formula, symmetry, system, experiment, functional, remark, result
In3Ga2PAs4, Cm, "neutral Ga-on-As antisite (site 2 of 4), 30-atom cell, from the pure elements", -, HSE06, doubtful: it includes the strain energy of another functional's geometry, formation energy 2.65 eV
BeP2, P21/c, "(001) surface, 3.4 Å film", -, HSEsol, -, calculated smallest direct gap 1.456 eV
Nb₃Te₄, P6₃/m, "Mg_{Nb} center, 1 in 18", -, r2SCAN, -, lattice constant a 10.84 Å; lattice constant c 3.709 Å; mean distance from the doped site to its 8 nearest neighbours 3.017 Å; change in volume per atom 1.487 %
Ga₂InSc₄N₇, I4mm, -, -, rev-vdW-DF2, doubtful: it includes the strain energy of another functional's geometry, formation energy -1.18 eV/atom
Zn₁₅Cu, P6̄m2, "neutral Oᵢ center, 48-atom cell", -, r2SCAN, -, largest shift of a host atom 0.418 Å
Zn₃HgS₃Te, P3m1, "(112̄0)-oriented surface, 6.0 Å film", -, LDA, doubtful: it includes the strain energy of another functional's geometry, surface energy 0.38 J/m2
Ti₅Te, Cmmm, "neutral Vac_{Ti} center (site 2 of 3), 36-atom cell, Ti-rich", -, HSE06, doubtful: it includes the strain energy of another functional's geometry, formation energy 2.13 eV
Zr₄As₃, I4̄3d, "neutral Zrᵢ center, 28-atom cell, Zr-rich", -, LAK, doubtful: it includes the strain energy of another functional's geometry, formation energy 5.87 eV
CdMgSSe, Pmn2₁, "(100)-oriented surface, 6.2 Å film", -, r2SCAN+rVV10, -, electron affinity 3.47 eV
K2Pd2CoS4, Fmmm, "(110) surface, 5.3 Å film", -, PBEsol, -, magnetic moment 0.24 μB/atom
Ir₂La₅, C2/c, -, -, r2SCAN, -, density of states within about 0.4 eV of the Fermi level 1.028 states/eV per atom
Al₃Ca₄Si, Pmm2, "neutral Vac_{Ca} center (next to 5 Al and 2 Si), 32-atom cell", -, r2SCAN, -, mean outward shift of the defect site's first shell of neighbours 0.016 Å; largest shift of a host atom 0.227 Å
Zn₅Hg₃S₆Se₂, P3m1, "neutral Vac_{Hg} center (site 1 of 3), 48-atom cell", -, LDA, -, net spin moment of the cell 0.001 μB; largest spin moment on one atom 0.000 μB
Cu₂YMg₄, R3̄m, "neutral Vac_{Y} center, 28-atom cell, from the pure elements", -, LDA, doubtful: it includes the strain energy of another functional's geometry, formation energy 1.93 eV
FeCo4Pd5, Pmmm, -, -, PBEsol, -, density of states within about 0.4 eV of the Fermi level 1.138 states/eV per atom; spin polarisation near the Fermi level -70.93 %; largest spin moment on one atom 2.936 μB
Na₃Rb₂Br₅, C2/m, "(010)-oriented surface, 8.9 Å film", -, HSE06, -, calculated smallest direct gap 4.601 eV
Ta₂Hf₂C₃N, Pmmm, "neutral Ta_{Hf} center (next to 4 C and 2 N), 32-atom cell", -, HISS, -, density of states within about 0.4 eV of the Fermi level 0.206 states/eV per atom
K₂Te₃, Pnma, "Bi_{Te} center (6-fold site), 1 in 24", -, r2SCAN, -, net spin moment of the cell 1 μB; largest spin moment on one atom 0.328 μB
PtTeSeS₃, P1̄, -, -, r2SCAN+rVV10, -, bulk modulus 36 GPa
HfAsO4F, C2/m, "neutral As interstitial, 28-atom cell, from the pure elements", -, GAM, doubtful: it includes the strain energy of another functional's geometry, formation energy 2.75 eV
Ga₄WMoSb₂O₁₆, Immm, -, -, MACE-MPA-0 (machine-learned potential), -, transverse speed of sound in a polycrystal 3.786 km/s; elastic Debye temperature 560.8 K
B20 NiSi, -, -, NiSi (Pnma): volume = 12.15 Å³/atom (diffraction), PBEsol, -, volume 11.2 Å³/atom
Ga₅In₂P₆As, P1, "Sn_{In} center (next to 2 As and 2 P), 1 in 4", -, r2SCAN+rVV10, doubtful, substitution energy 1.46 eV
wolframite-type NbGaO₄, -, -, -, r2SCAN, -, formation energy -2.57 eV/atom
CuI₂O₆, P2₁/m, "neutral Cuᵢ center, 36-atom cell, from the pure elements", -, MACE-MPA-0 (machine-learned potential), doubtful: it includes the strain energy of another functional's geometry, formation energy 0.14 eV
Sc3Rh4Cu, R-3m, "neutral Sc-on-Rh antisite (14-fold site), 32-atom cell, from the pure elements", -, MACE-MPA-0 (machine-learned potential), -, formation energy 1.81 eV
A15 RhNb₃, -, "Ti_{Nb} center, 1 in 24", -, PBEsol, -, substitution energy -0.39 eV
Sn₉Y₂Mg, P4/mmm, -, -, LAK, -, density of states within about 0.4 eV of the Fermi level 0.418 states/eV per atom
MgCdO2, I-42d, -, -, SCAN, -, calculated widest gap near the Fermi level 1.606 eV; calculated gap between filled and empty levels 1.606 eV
GaInCuAgSe₄, I4̄, "Zn_{Cu} center, 1 in 4", -, HSE06, -, calculated widest gap near the Fermi level 0.879 eV; calculated gap between filled and empty levels 0.000 eV
CoMn₂Cr, Fm3̄m, "Ni_{Co} center, 1 in 8", -, BEEF-vdW, doubtful, density of states within about 0.4 eV of the Fermi level 0.681 states/eV per atom; spin polarisation near the Fermi level 20.43 %; net spin moment of the cell 39.67 μB; largest spin moment on one atom 2.959 μB
Rh3Ni, Pm-3m, "(111) surface, 4.3 Å film", -, PBEsol+DMFT, -, largest lasting moment of a d shell in the paramagnet 0.467 μB; largest instantaneous moment of a d shell 1.312 μB; mass enhancement of the quasiparticles 1.736